Computed values

[r2SCAN+rVV10] Yb2Mg(BO3)2 (space group R-3m): crystal density = 6.99 g/cm^3, formation energy ΔE_cp relative to the most competing phases = 88 meV atom⁻¹, atomization energy per atom = 6.26 eV per atom
[r2SCAN+rVV10] BaCaAs (space group I4/mmm): enthalpy of formation = -1.18 eV per atom
[r2SCAN+rVV10] RaSr2I6 (space group P-31m): net magnetization = 0.00 μB per atom
[r²SCAN] Hf2TiCo4NiB2 (space group P4/mbm): net magnetization = 0.32 μB per atom
[r2SCAN+U] SrCrCl4 (space group I4/mcm): V/N = 25.9 Å3/atom
[GGA-PBE] ZrTiNi2Si2 (space group Pmn21): enthalpy of formation = -0.87 eV per atom
[r²SCAN] LaF3 (space group Pmmn): V/N = 12.7 Å3/atom [experiment: LaF3 (P-3c1): volume 13.74 Å³/atom (diffraction)]
[r²SCAN] Ca2NiSn2 (space group C2/m): crystal density = 5.08 g/cm^3, formation energy ΔE_cp relative to the most competing phases = -2 meV atom⁻¹, atomization energy per atom = 3.67 eV per atom, density of states at the Fermi energy = 0.48 per eV per atom
[r2SCAN+rVV10] Rb2V2O3S2 (space group C2/m) (remark: the magnetic order is undecided): net magnetization = 0.22 μB per atom
[an optimally tuned hybrid with spin-orbit coupling] aluminogermanate sodalite Na4Al3Ge3O12Br: calculated electronic band gap = 8.20 eV
[r²SCAN] ZnMn2O3 (space group P-3m1): enthalpy of formation = -1.75 eV per atom
[r²SCAN] Sr3(SO4)2(TeO3) (space group P1): calculated electronic band gap = 5.19 eV